Calculated properties

RPBE predicts that tetragonal O10SbTaV2 (P4, tetragonal) ((001) plane strained biaxially by -0.8%) (remark: doubtful) has a hole mass (harmonic mean over directions) of 2.310 m_e.
PBE+D3(BJ) predicts that monoclinic Ag2GeO6Rb2Si (C2, monoclinic) has a calculated band gap of 1.5 eV.
MACE-MPA-0+D3(BJ) (machine-learned potential) gives InGaTe2 (R3m) a formation energy of -0.3 eV per atom.
PBEsol gives InAlPSb (Pmm2) (+2.25% uniaxial strain along [100]) an energy relative to the unstrained cell of 3.394 meV/atom and a uniaxial stress, positive in tension of 1.778 GPa.
GW (G0W0 from PBE) gives AlAsO4 (I-4) (-2% uniaxial strain along [001]) a calculated smallest direct gap of 7.717 eV.
PBEsol predicts that cubic CCo2Zn (Fm-3m, cubic) has a density of 8.619 g/cm³, a mean distance to the nearest neighbour of 2.303 Å, a lattice constant a of 5.319 Å and a mean distance from the C site to its 8 nearest neighbours of 2.303 Å.
PET-OMat-S (machine-learned potential) predicts that monoclinic B4CoPd3 (Pm, monoclinic) has a bulk modulus of 207 GPa.
PET-OMat-S (machine-learned potential) predicts that Fe2PtPd (Pmm2) has a shear modulus (Hill average) of 67.78 GPa, a Young's modulus (Hill average) of 172.7 GPa, a Poisson's ratio (Hill average) of 0.274, a longitudinal speed of sound in a polycrystal of 4.199 km/s, a transverse speed of sound in a polycrystal of 2.343 km/s and an elastic Debye temperature of 323.1 K.
PBEsol gives orthorhombic GeO4Si (Fmmm, orthorhombic) a volume of 20 Å³ per atom.
PET-MAD-S 1.6 (machine-learned potential) gives delafossite CuInO2 (R-3m) (-1.6% biaxial strain in the (10-10) plane) an energy relative to the unstrained cell of 6.020 meV/atom and a mean in-plane stress, positive in tension of -4.482 GPa.
PBEsol gives rock-salt rubidium iodide (Fm-3m, cubic) a volume of 47 Å³ per atom. Measurements on it find a volume of 49.47 Å³/atom (diffraction).
PBEsol predicts that trigonal LuO3Y (P3m1, trigonal) (uniaxial strain ∥ [11-20]: +1%, transverse dimensions constant) has an energy relative to the unstrained cell of 1.048 meV/atom and a uniaxial stress, positive in tension of 2.592 GPa.
PBE predicts that rhombohedral Co15CrLa2Ti (R3m, rhombohedral) has a formation energy of -0.1 eV per atom.
LDA gives beta′-AgZn (Pm-3m, cubic) a density of states within about 0.2 eV of the Fermi level of 0.236 states/eV per atom and a mean Fermi velocity of 14.26 10⁵ m/s.
PBEsol predicts that hexagonal close-packed tantalum metal has a density of states within about 0.2 eV of the Fermi level of 1.249 states/eV per atom and a mean Fermi velocity of 4.962 10⁵ m/s.
PBEsol+D3(BJ) predicts that zinc-blende silicon carbide (pressurized to 2 GPa) has a static dielectric constant of 10. In the lab, SiC (3C, F-43m) at ambient pressure shows a static permittivity of 9.7 (298 K).
LDA gives hexagonal BN2Sb (P-6m2, hexagonal) a density of states within about 0.2 eV of the Fermi level of 0.474 states/eV per atom and a mean Fermi velocity of 4.385 10⁵ m/s.
PBE gives orthorhombic Si8Ti3W (Amm2, orthorhombic) (uniaxial strain ∥ [100]: +1%) a longest distance from Ti to its first shell of neighbours of 2.810 Å and a mean transverse strain of -0.322 %.
MACE-MPA-0 (machine-learned potential) predicts that tetragonal Co9NbTaTi (P4mm, tetragonal) has a shear modulus (Hill average) of 102.5 GPa, a Young's modulus (Hill average) of 265.6 GPa, an elastic constant C11 of 308.0 GPa, an elastic constant C12 of 171.9 GPa, an elastic constant C13 of 174.7 GPa and an elastic constant C33 of 289.1 GPa.
LDA gives La2NiSnO6 (P4/mmm) (on the lattice of La2NiGeO6) a density of states within about 0.2 eV of the Fermi level of 0.161 states/eV per atom and a spin polarisation near the Fermi level of 9.85 %.
MACE-MPA-0 (machine-learned potential) gives ScAlO3 (R3c) a volume of 10 Å³ per atom. In experiments on ScAlO3 (Pnma), the volume is 9.30 Å³/atom (293 K, diffraction).
PBE predicts that CdHgTe2 (P3m1) (-1.2% uniaxial strain along [1-100]) has an energy relative to the unstrained cell of 0.556 meV/atom and a uniaxial stress, positive in tension of -0.398 GPa.
PET-OMAD-S (machine-learned potential) predicts that orthorhombic S3SeSn2 (Imm2, orthorhombic) (uniaxial strain ∥ [100]: +1.2%) has a volume of 24 Å³ per atom.
r2SCAN gives hexagonal Fe2W (P63/mmc, hexagonal) a net magnetic moment of 1.6 μB per atom.